Lattice constant c, by material and method

La5Si3 (I4/mcm). In the lab it is 14.04 Å (Cr5B3 type) and 14.107 Å (diffraction). Calculations give 13.94 Å with PBE0, 13.68 Å with revTPSS, 13.56 Å with PBEsol, 14.02 Å with HSE06 and 13.73 Å with HSEsol.

C3H12GaN (R3m). Experiment gives 6.665 Å (150 K, diffraction). Calculations give 6.569 Å with rVV10 and 6.623 Å with HSE06+D3.

zavaritskite (BiOF) (P4/nmm). Measurements give 6.22 Å (PbFCl type). Calculations give 6.207 Å with r2SCAN and 5.744 Å with PBEsol.

CsYbS2 (P63/mmc). Experiment gives 15.925 Å. Calculations give 15.99 Å with r2SCAN and 15.99 Å with HSE06.

KAuF6 (R-3). In the lab it is 7.315 Å (single crystal, 200 K, single-crystal XRD). Calculations give 7.269 Å with r2SCAN.

PdCrO2 (R-3m). Experiment gives 18.093 Å (delafossite, 300 K, hexagonal setting, synchrotron X-ray powder diffraction) and 18.028 Å (11 K, synchrotron X-ray powder diffraction). Calculations give 18.23 Å with PBEsol, 18.23 Å with LDA, 17.96 Å with PBE0, 17.96 Å with HSE06 and 18.17 Å with r2SCAN.

Sr3Fe2O4Cl2 (I4/mmm). Experiment gives 22.65 Å. Calculations give 22.09 Å with r2SCAN.

Ho3Co11B4 (P6/mmm). Measurements give 9.84 Å (Ce3Co11B4 type, 298 K) and 9.846 Å (Ce3Co11B4 type, 298 K). Calculations give 9.726 Å with PBE.

LaPt5 (P6/mmm). Measurements give 4.388 Å, 4.378 Å (Cu5Ca type), 4.38 Å (quoted from Pearson's handbooks) and 4.381 Å (polycrystal, X-ray diffraction). Calculations give 4.438 Å with PBE, 4.407 Å with r2SCAN and 4.375 Å with PBEsol.

16H polytype of CdI2 (P63mc). Experiment gives 54.68 Å (diffraction). Calculations give 56.44 Å with HSE06+D3.

stillwellite-type PbBPO5. Measurements give 6.821 Å (diffraction) and 6.871 Å (X-ray diffraction). Calculations give 6.876 Å with r2SCAN and 6.882 Å with HSE06.

Fe3Sn (P63/mmc). Measurements give 4.361 Å (Ni3Sn type (D0_19), X-ray diffraction) and 4.36 Å (DO19). Calculations give 4.253 Å with PBEsol.

Fe2P-type Co2P. Experiment gives 3.476 Å (X-ray powder diffraction) and 3.457 Å. Calculations give 3.402 Å with PBE and 3.359 Å with PBEsol.

natisite-type Li2TiGeO5. Experiment gives 4.437 Å (X-ray powder diffraction). Calculations give 4.27 Å with LDA, 4.432 Å with r2SCAN, 4.456 Å with HSE06, 4.42 Å with PBEsol and 4.451 Å with PBE0.

K3Fe2F7 (I4/mmm). Measurements give 21.15 Å (Sr3Ti2O7 type). Calculations give 21.2 Å with PBE+U.

SrZnBi2 (I4/mmm). Measurements give 21.96 Å (D023). Calculations give 23.05 Å with r2SCAN.